{"compound": "Pb4Cu4TeSSe4", "space_group": "P-1", "system": "-1.2% biaxial strain in the (100) plane", "method": "DFT (r2SCAN)", "volume [Å³ per atom]": 23.6}
{"compound": "Ti4CoCu", "space_group": "P4/mmm", "system": "-0.5% biaxial strain parallel to (110)", "method": "DFT (PBEsol)", "volume [Å³ per atom]": 14.2}
{"compound": "rock-salt SrO", "space_group": "Fm-3m", "system": "+2% biaxial strain in the (110) plane", "method": "SCAN", "volume [Å³ per atom]": 17.7, "measured": "unstrained SrO (Fm-3m): volume = 14.99 Å³/atom (diffraction)"}
{"compound": "GeSb6S10", "space_group": "R-3m", "method": "rev-vdW-DF2", "volume [Å³ per atom]": 23.8}
{"compound": "ZnIn3AsSe4", "space_group": "P1", "system": "P1 order with 50% unlike pairs", "method": "DFT (PBEsol)", "volume [Å³ per atom]": 27.0}
{"compound": "Al2InAs3", "space_group": "Cmc21", "system": "+0.75% [001] uniaxial strain", "method": "DFT (PBEsol)", "volume [Å³ per atom]": 24.6}
{"compound": "Kr", "space_group": "Fm-3m", "method": "r2SCAN+D4", "volume [Å³ per atom]": 47.0}
{"compound": "Pt3Rh2Al", "space_group": "Cmmm", "method": "HISS", "volume [Å³ per atom]": 14.2}